Computed values

| Formula | Space group | System | Functional | Result | expt. |
|---|---|---|---|---|---|
| NaCaI3 | R-3 | - | r²SCAN | shear modulus of elasticity 7 GPa; E 18 GPa | - |
| Zr2WN2 | P4/nmm | - | r²SCAN | energy relative to competing phases 32 meV per atom; N(EF) 0.21 per eV per atom | - |
| Cu3TaTe4 | P-43m | temperature: 600, carriers: electrons, doping: 19 | r²SCAN | effective polar phonon frequency in energy units 17 meV; longitudinal modulus M passed to AMSET 65 GPa | - |
| MgGa5N6 | P31m | - | r²SCAN | magnetic moment 0.00 μB/atom | - |
| Cs3KPdPtC4 | Cm | - | HSE06 | calculated band gap 2.21 eV | - |
| ZnAu2O4 | I41/amd | - | G0W0 with spin-orbit coupling | calculated band gap 2.64 eV | - |
| Tb2Ni6CdAl8Si | Cmmm | - | r²SCAN | enthalpy of formation -0.62 eV atom⁻¹ | - |
| Sc3MgC | Pm-3m | - | r²SCAN | enthalpy of formation -0.39 eV atom⁻¹ | - |
| BaCaCd2Sn2P4 | R3m | - | r²SCAN | magnetic moment 0.00 μB/atom | - |
| TaS | Pnma | treated as non-magnetic | vdW-DF3-opt2 | atomic volume 15.6 Å³/atom | - |
| alpha-GeSe | Pnma | - | HSE06 | calculated smallest valence-to-conduction band separation at the same k-point 1.38 eV | smallest direct gap 1.15 eV (single crystal, room-temperature absorption) |
| Cs2Ga2TaO5(AsO4) | P21/m | temperature: 300 | HSE06 | lattice thermal cond. κ_latt ∥ c (T = 300 K, HSE06, Boltzmann eq.) 1.04 W/(m K) | - |
| LiMnCuAl | F-43m | (100) face | r²SCAN | surface energy 1.49 J/m^2 | - |
| BaGa2O4 | Cm | - | r²SCANh | calculated band gap 4.52 eV | - |
| Na2(N3)Cl | R-3m | - | r²SCAN+rVV10 | magnetic moment 0.00 μB/atom | - |
| CsRbSiO3 | C2/m | - | PBE0 | magnetic moment 0.00 μB/atom | - |
| KBaSb | F-43m | - | r²SCAN | incompressibility 21 GPa | - |
| Al2N3H3 | Cmc21 | - | r²SCAN | incompressibility 65 GPa | - |
| ScZrP2 | P4/mmm | spin-orbit: if heavy | r²SCAN with the coupling to phonons | linear specific heat coefficient γel (r2SCAN, incl. any SOC correction) 4.25 mJ/(mol K²) | - |
| Sc2Hf4C7 | I4/mmm | - | r²SCAN with the coupling to phonons | linear specific heat coefficient at the r2SCAN level 9.10 mJ/(mol K²) | - |
| YSc3O6 | Ia-3 | temperature: 300 | Boltzmann equation in PET-MAD, on a structure that the potential relaxed and DFT didn't | off-diagonal fraction κOD/κL at 300 K (phonon Boltzmann transport, MLFF) 11.24 %; proportion of heat-carrying phonon scattering due to 4-phonon interactions at 300 K (Peierls-Boltzmann equation, machine-learning force field) 2.9 %; phonon mean free path at which the normalized cumulative κL reaches 0.5 (BTE with an MLFF, T = 300 K) 61.3 nm; lattice thermal conductivity κa at 300 K (Boltzmann transport, ML potential) 7.97 W/(m K); BTE-calculated LTC along the b axis at 300 K using a machine-learning force field (MLFF) 7.97 W/(m K); lattice thermal conductivity κL in the c direction at 300 K from the phonon BTE with a machine learning interatomic potential 7.97 W/(m K) | - |
| CrHfAsO6 | P-31c | - | r²SCAN+U | ρ_calc 7.11 g/cm3; energy relative to competing phases 16 meV per atom | - |
| MgPtF6 | R-3 | - | r²SCAN | r2SCAN electronic dielectric constant 2.56 | - |
| SrSb2Te6Se4 | C2221 | gap: HSE06, wavelength: 589, thickness: 50 | r²SCAN with independent particles and HSE06's gap | variation of the optical absorption onset with polarisation 0.02 eV; optical absorption coefficient α at 589 nm 50.06 per μm; maximum theoretical power conversion efficiency (PCE) of a solar absorber layer 50 nm thick 22.0 %; electronic contribution to the relative permittivity at the independent-particle level 16.69 | - |
| rutile-type SiO2 | - | - | a fit to the RPA's screening (on r²SCAN's bands) | inverse screening length 1.60 Å⁻¹ | - |
| Ti5Sn3 | P63/mcm | (11-22) face | r²SCAN | WF 4.04 eV | - |
| Y4Ga2O9 | P21/c | - | Boltzmann equation in r²SCAN | relative coherence contribution to the lattice thermal conductivity at 300 K (BTE, r2SCAN) 32.00 %; average relative linewidth ⟨Γ/ω⟩ at 300 K from the r2SCAN phonon Boltzmann equation 3.80 %; average lattice thermal conductivity at 300 K from the Boltzmann transport equation with r2SCAN 2.17 W/(m K) | - |
| ScGe2SbTe6 | R3 | temperature: 600, bands: hse06, carriers: electrons, doping: 19 | AMSET without the carriers' screening of phonons (r²SCAN's bands fitted to HSE06's, with spin-orbit coupling) | n-type carrier mobility at 600 K computed with AMSET 12 cm²/(V s); AMSET-calculated n-type mobility at 600 K along the axis with the second-highest mobility 17 cm²/(V s); relative contribution of polar optical phonons to electron scattering in the pure crystal at 600 K 97 %; electron POP scattering rate at 600 K (undoped crystal) 141.4 per ps; AMSET carrier mobility at an n-type doping level of 10¹⁹ cm⁻³ and T = 600 K 11 cm²/(V s); electron conductivity σn at 600 K (10¹⁹ electrons/cm³, AMSET) 17 S/cm | - |
| Cs2PdTe | Cmcm | - | HSE06 | calculated smallest valence-to-conduction band separation at the same k-point 2.06 eV; calculated E_gap with SO coupling 2.03 eV; ρ_calc 5.17 g/cm3; energy relative to competing phases 19 meV per atom | - |
| BaBi2O4 | C2/c | - | r²SCAN+rVV10 | enthalpy of formation -1.84 eV atom⁻¹ | - |
| Ti2Mo2C3 | C2/m | (001) surface | r²SCAN | surface energy 2.58 J/m^2 | - |
| Tb4YN3 | R-3m | - | r²SCAN | incompressibility 93 GPa | - |